Computed values

Experiment gives Cu2ZnSiTe4 (stannite, I-42m) a density of 5.77 g/cm³ (300 K, X-ray). Experiment gives Cu2ZnSiTe4 (tetragonal, I-42m) a band gap of 1.47 eV. Calculations on kesterite Cu$_2$ZnSiTe$_4$ with r2SCANh yield a computed minimum direct band gap of 1.51 eV and a mass density of 5.72 g/cm3.
Calculations on Bi1 Br3 S2 Sn2 in Cmcm with HSE06 hybrid DFT yield a computed minimum direct band gap of 1.82 eV.
Calculations on FeThI5Br in Cc with r2SCAN+U yield a computed minimum direct band gap of 2.77 eV.
Calculations on B2 Be1 Na2 O5 in C2/c with HSE06 hybrid DFT yield a computed minimum direct band gap of 6.81 eV.
Calculations on H4 Na2 Pd1 in I4/mmm with PBE0 yield a computed minimum direct band gap of 4.19 eV and a mass density of 2.81 g/cm3.
Calculations on Cl6 Cs2 In1 Sb1 in R$\bar{3}$ with HSE06 hybrid DFT yield a computed minimum direct band gap of 1.39 eV.
Calculations on layered hexagonal MgMoN$_2$ with HSE06 hybrid DFT yield a computed minimum direct band gap of 2.38 eV.
When Cu1 O3 Si1 (dehydrated dioptase, R-3) is measured, the band gap is 3.52 eV (powder, 300 K, UV-VIS reflectance). With HSE06 hybrid DFT, we obtain for Cu1 O3 Si1 in Pmma a computed minimum direct band gap of 4.78 eV.
Experimentally, Ge2SeS (alloy, Pnma) has a smallest direct gap of 1.38 eV (polarised absorption and photoreflectance). With HSE06 hybrid DFT, we obtain for Ge2SeS in Pm a computed minimum direct band gap of 1.61 eV.
With HSE06 hybrid DFT, we obtain for I5 Te8 Y7 in Cm a computed minimum direct band gap of 1.39 eV.
With HSE06 hybrid DFT, we obtain for HgCd3Se2I4 in Pm a computed minimum direct band gap of 2.86 eV, a mass density of 4.71 g/cm3 and an energy relative to the most stable decomposition products of 42 meV/atom.
Calculations on BaYCuTe3 in Cmcm with HSE06 hybrid DFT yield a computed minimum direct band gap of 1.52 eV.
With DFT (PBE), we obtain for Hf1 O6 Ta2 V1 in P$\bar{1}$ a computed minimum direct band gap of 0.89 eV.
With HSE06 hybrid DFT, we obtain for Cs2 Pb1 Sn1 in C2/c a computed minimum direct band gap of 1.41 eV.
With r2SCAN+rVV10, we obtain for Cs2 Pd1 Se4 in Cmcm a computed minimum direct band gap of 0.72 eV.
Calculations on Cr2 O5 V1 in P$\bar{1}$ with r2SCAN+U yield a computed minimum direct band gap of 0.80 eV.
Experimentally, Al1 Ca1 Gd1 O4 (I4/mmm) has a band gap of 4.5 eV (single crystal). Calculations on Al1 Ca1 Gd1 O4 in I4mm with HSE06 hybrid DFT yield a computed minimum direct band gap of 4.98 eV.
Calculations on Bi1 Li1 Ra1 in P6$_3$/mmc with HSE06 hybrid DFT yield a computed minimum direct band gap of 0.86 eV.
With HSE06 hybrid DFT, we obtain for Ba1 Li1 Sb1 in F$\bar{4}$3m a computed minimum direct band gap of 2.22 eV.
Calculations on Ba2NdTaO6 in C2/m with HSE06 hybrid DFT (remark: 4f levels left out) yield a computed minimum direct band gap of 5.28 eV.
Calculations on ThOF2 in Pm with HSE06 hybrid DFT yield a computed minimum direct band gap of 7.16 eV.
With HSE06 hybrid DFT, we obtain for Na3 S4 Ta1 in P$\bar{4}$2$_1$c a computed minimum direct band gap of 3.15 eV.
With r2SCAN+D4, we obtain for Br3 O1 P1 in Pnma a computed minimum direct band gap of 3.73 eV.
With r2SCANh, we obtain for Lu3BeSiAsS6 in P63 a computed minimum direct band gap of 2.76 eV, a mass density of 5.68 g/cm3 and an energy relative to the most stable decomposition products of 126 meV/atom.